Compound	Space group	Case	Theory	Remark	Result	measured
AlSiGeTaO₈	I4̄m2, no. 119	-0.5% biaxial strain in the (001) plane	r2SCAN	-	unit-cell parameter a 6.225 Å; length of lattice vector c 6.192 Å; D_calc 6.044 g/cm³; nearest-neighbor distance averaged over all atoms 1.724 Å; minimum first-shell coordination distance d_min of Ge 1.756 Å; maximum distance from Ge to its first-shell neighbors 1.756 Å	-
ordered HgS₀.₄Se₀.₄Te₀.₂	C222, no. 21	-	PBE	-	formation enthalpy -0.18 eV atom⁻¹	-
TaScB₄	Pmmm, no. 47	-	PW91	-	D(E) averaged from about 0.2 eV below to about 0.2 eV above EF 0.112 states/eV per atom	-
CoMgO₂	Pmmm, no. 47	+2% biaxial strain in the (100) plane	AM05	doubtful	D(E) averaged from about 0.4 eV below to about 0.4 eV above EF 0.701 states/eV per atom	-
ordered InGa₀.₅Al₀.₅O₃	Cm, no. 8	+1% biaxial strain in the (001) plane	PBE	-	calculated bandgap 1.53 eV	-
ordered Sc₀.₅Al₀.₅N	P3m1, no. 156	-	PBE	-	D_calc 3.298 g/cm³; nearest-neighbor distance averaged over all atoms 1.953 Å; unit-cell parameter a 3.340 Å; length of lattice vector c 5.210 Å; mean distance d_avg of the 4 nearest atoms from the Sc site 2.068 Å	-
Al₃YLa₂O₉	P3̄m1, no. 164	+1.6% uniaxial strain along [11-20]	r2SCAN	-	average strain perpendicular to the loading direction -0.329 %	-
ScInAsI	P6̄m2, no. 187	-	vdW-DF-C09	-	volume 30.9 A^3/atom	-
Ge₂SiN₄	P2₁/m, no. 11	+2% uniaxial strain along [001]	PBE	doubtful	hole effective mass mh* harmonically averaged over directions 1.593 mₑ	-
Ge₆SSe₂Te₃	C2/m, no. 12	-	PBE	doubtful: it includes the strain energy of another functional's geometry	formation enthalpy -0.12 eV atom⁻¹	-
ordered Ba₀.₅Ca₀.₅ZrO₃	Amm2, no. 38	-	PBEsol	without LO-TO splitting	top zone-centre optical mode 767 cm⁻¹	-
beta-cristobalite silica	I4̄2d, no. 122	at 5 GPa	PBE	-	volume 13.2 A^3/atom	SiO2 (P3121) at ambient pressure: volume 12.56 Å³/atom (diffraction)
wurtzite BeO	P63mc	+3% uniaxial strain along [11-20]	PBE	-	volume 7.2 A^3/atom	unstrained BeO (P63mc): volume 6.90 Å³/atom (diffraction)
AlTi₂O₄	Fd3̄m, no. 227	at 3 GPa	PET-OMat-S (machine-learned potential)	-	volume 10.3 A^3/atom	-
PbTiBa₂O₆	Amm2, no. 38	-	PBEsol	doubtful	hole effective mass mh* harmonically averaged over directions 0.899 mₑ	-
MoW₂NbS₈	Pmm2, no. 25	+2% biaxial strain in the (010) plane	PBE+D3(BJ)	-	unit-cell parameter a 3.256 Å; unit cell dimension b 11.91 Å; length of lattice vector c 5.649 Å; D_calc 6.160 g/cm³; nearest-neighbor distance averaged over all atoms 2.422 Å; minimum first-shell coordination distance d_min of Mo 2.425 Å	-
hexagonal cadmium sulphide	-	+0.75% biaxial strain in the (0001) plane	PBE	-	out-of-plane strain ε⊥ for the (0001) orientation -0.681 %	-
cubic TiSnO₃	-	-	MACE-MPA-0 (machine-learned potential)	-	volume 12.3 A^3/atom	-
FeSe2	Pa-3	-	LDA	doubtful	D(E) averaged from about 0.4 eV below to about 0.4 eV above EF 0.190 states/eV per atom	-
Ni₃Pt₃As₂	P4̄m2, no. 115	-	vdW-DF-C09	-	volume 13.6 A^3/atom	-
Bi₂Ca	Cmcm, no. 63	-	PET-OMat-S (machine-learned potential)	-	volume 31.6 A^3/atom	volume 30.82 Å³/atom (diffraction)
Cu2BrI	R3m	-	PBEsol	-	lowest zone-centre optic mode frequency (negative when imaginary) 33.32 cm⁻¹	-
Mg₂Co₃Fe₃C₂	P4mm, no. 99	+1% uniaxial strain along [110]	PBEsol	-	magnetic moment per atom 0.51 μ_B/atom	-
demicheleite-(Cl) (bismuth sulfochloride)	Pnma, no. 62	-	LDA	-	calculated minimum direct energy gap 1.747 eV	band gap 1.89 eV (SbSI type)